Sr3Al2O6 [I4/mmm] was studied in PBEsol, where its calculated smallest direct gap equals 2.269 eV. When Sr3Al2O6 (Pa-3) is measured, the band gap is 6.3 eV.
Cd3MgO4 [Pmmm] was studied in SCAN0, where its calculated smallest direct gap equals 2.353 eV.
Within HSE06, MgHg3SeTe3 [Pmm2] is found to have a calculated smallest direct gap of 0.542 eV.
Within optB88-vdW, SnTiZrS6 [Cm] is found to have a calculated smallest direct gap of 0.680 eV.
Within B3PW91, CsNa4I5 [Immm] is found to have a calculated smallest direct gap of 4.771 eV.
chalcopyrite copper aluminum disulfide was studied in HISS, where its calculated smallest direct gap equals 3.696 eV. As measured, it has a band gap of 3.49 eV (300 K, optical).
Within HSE06, magnesium silicon nitride [R3m] (constrained to the MgGeN2 lattice) is found to have a calculated smallest direct gap of 2.325 eV. In the lab, MgSiN2 (Pna21) shows a smallest direct gap of 6.35 eV (film, optical transmittance).
Zn2Cd3Te5 [R3m] was studied in HSE06, where its calculated smallest direct gap equals 1.603 eV. As measured, Zn0.40Cd0.60Te (alloy, F-43m) has a band gap of 1.84 eV (film, 4.5 K, exciton photoluminescence plus binding energy).
Within B1WC, 3R-molybdenum diselenide (uniaxial [11-20] strain of +1.5%) is found to have a calculated smallest direct gap of 2.190 eV. Experimentally, unstrained MoSe2 (2H, P63/mmc) has a smallest direct gap of 1.6 eV.
HgSb2Se2Cl2 [C2/m] was studied in HSE06, where its calculated smallest direct gap equals 1.454 eV.
CuCsSe [Cmcm] (uniaxial [100] strain of -1.2%) was studied in PBE0+SOC, where its calculated smallest direct gap equals 3.396 eV, its strain energy Es equals 0.276 meV per atom and its axial stress under uniaxial loading (tensile positive) equals -0.195 GPa.
Within Hartree-Fock, Tl2SiSe3 [P-1] (-0.8% biaxial strain in the (001) plane) is found to have a calculated smallest direct gap of 7.531 eV.
Within HISS, RbBe2F5 [C2] (+2.25% shear strain between [001] and [010]) is found to have a calculated smallest direct gap of 10.52 eV, a strain energy Es of 0.257 meV per atom and a shearing stress of 0.249 GPa.
LuAlWO6 [P312] (on the lattice of LaAlWO6) was studied in HISS, where its calculated smallest direct gap equals 5.332 eV.
Within DD-PBE0, Na2KPOS3 [Cm] is found to have a calculated smallest direct gap of 5.598 eV.
Within r2SCAN+rVV10, Ba2GeO4 [Fddd] (on the lattice of Ba2SiO4) is found to have a calculated smallest direct gap of 4.539 eV.
ZrSn2O6 [P-31m] was studied in DD-RSH-CAM, where its calculated smallest direct gap equals 6.313 eV.
Sn5Si3 [P-43m] was studied in GW (G0W0 from HSE06), where its calculated smallest direct gap equals 0.434 eV.
Sc5Al2N7 [R-3m] (+1.5% biaxial strain in the (0001) plane, other dimensions held) was studied in HISS, where its calculated smallest direct gap equals 3.197 eV.
Cd3BeTe4 [Amm2] was studied in LDA, where its calculated smallest direct gap equals 1.034 eV.
Within B3LYP, Ga2BP3 [P3m1] is found to have a calculated smallest direct gap of 2.150 eV.
zincblende magnesium telluride (uniaxial [001] strain of +1%) was studied in evGW@r2SCAN, where its calculated smallest direct gap equals 4.397 eV. Experimentally, unstrained MgTe (F-43m) has a band gap of 3.67 eV (2 K).
NbRbCl6 [R-3] (at 8 gigapascals) was studied in HSE06, where its calculated smallest direct gap equals 3.222 eV.
Cs2ThBr5I [I4mm] (+1.6% uniaxial strain along [100], other dimensions held) was studied in PBE0, where its calculated smallest direct gap equals 5.601 eV, its strain energy Es equals 0.402 meV per atom and its axial stress under uniaxial loading (tensile positive) equals 0.177 GPa.